formula  symmetry  system  theory  result  observed
LaBeSi  I4$_{1}$md  -  r²SCAN  site magnetic moment (max.) 0.16 Bohr magnetons; magnetization 0.13 T; magnitude of the spin polarisation P at the Fermi energy 42 %; energy gain of the FM state over the most stable alternative spin configuration 56 meV per magnetic atom  -
MnU$_{2}$O$_{6}$  C2/m  -  r²SCAN+U  net spin moment 0.8 Bohr magnetons per atom  -
BaSrTiReO6  P4/nmm  -  r²SCAN  ρ 7.32 g/cm3; signed distance to the hull of all other phases (positive above) 14 meV atom⁻¹; E$_{coh}$ per atom 6.19 eV/atom; N(E$_{F}$) 0.09 per eV per atom  -
Tl$_{5}$Te$_{2}$Cl  I4/mcm  -  HSE  calculated minimum direct energy gap 0.45 eV  -
TlIn(CN2)2  R-3m  -  r²SCAN+rVV10  ρ 5.67 g/cm3; E$_{coh}$ per atom 4.91 eV/atom  -
CaPbTc$_{2}$O$_{6}$  Pmn2$_{1}$  -  r²SCAN  ρ 7.36 g/cm3; signed distance to the hull of all other phases (positive above) 18 meV atom⁻¹; E$_{coh}$ per atom 5.40 eV/atom  -
CsCu$_{2}$AsO$_{4}$  I4/mcm  -  HSE  calculated minimum direct energy gap 3.14 eV  -
Lu(OH)$_{2}$Cl  P2$_{1}$/m  -  r²SCAN+rVV10  ρ 5.99 g/cm3; signed distance to the hull of all other phases (positive above) -47 meV atom⁻¹; E$_{coh}$ per atom 5.01 eV/atom  -
perovskite GdVO$_{3}$  -  -  r²SCAN  ρ 7.40 g/cm3; signed distance to the hull of all other phases (positive above) -66 meV atom⁻¹; E$_{coh}$ per atom 6.69 eV/atom  density 7.41 g/cm³ (perovskite, from unit-cell volume)
LiBaNbO$_{4}$  I$\bar{4}$  -  HSE  calculated energy gap 6.5 eV  -
NaFeO2  P41212  -  r²SCAN+U  ΔE$_{f}$ -1.8 eV/atom  Na2Fe2O4 (phase not stated): formation enthalpy -1330.5 kJ/mol (298 K)
BaTcO$_{3}$  Pm$\bar{3}$m  -  r²SCAN  net spin moment 0.0 Bohr magnetons per atom  -
AgCuF$_{4}$  P2$_{1}$/c  -  HSE  calculated energy gap 2.6 eV  -
low-temperature monoclinic BaBiO$_{3}$  P2$_{1}$/c  -  r²SCAN  net spin moment 0.0 Bohr magnetons per atom  -
Cs$_{2}$NaLaP$_{2}$  P$\bar{4}$m2  -  HSE06 with spin-orbit coupling  calculated energy gap 2.2 eV  -
Li$_{2}$ZnCl$_{4}$  Fd$\bar{3}$m  -  GGA-PBE  volume 20 Å3/atom  volume 19.77 Å³/atom (diffraction)
Ba$_{2}$OsO$_{5}$  P4/mmm  -  r²SCAN  signed distance to the hull of all other phases (positive above) 41 meV atom⁻¹  -
NbCoAs  Pnma  compare: mixture  RPBE  E$_{g}$ (RPBE) 0.00 eV  -
BeFeAlO$_{4}$  Imma  -  r²SCAN+U  ρ 4.21 g/cm3; signed distance to the hull of all other phases (positive above) 138 meV atom⁻¹  -
Mn$_{4}$FeCo$_{7}$Si$_{4}$  Amm2  -  r²SCAN  site magnetic moment (max.) 3.18 Bohr magnetons; magnetization 1.25 T; magnitude of the spin polarisation P at the Fermi energy 100 %  -
ZnFe2F8  C2/m  -  r²SCAN+U  net spin moment 0.0 Bohr magnetons per atom  -
Cs$_{2}$NiCdH$_{6}$  Fm$\bar{3}$m  -  r²SCAN+rVV10  ρ 4.44 g/cm3; signed distance to the hull of all other phases (positive above) 72 meV atom⁻¹; E$_{coh}$ per atom 2.36 eV/atom  -
BiHfTaO$_{6}$  Pna2$_{1}$  -  GGA-PBEsol  ρ 9.40 g/cm3  -
CsN$_{5}$  Cm  -  HSE  net spin moment 0.0 Bohr magnetons per atom  -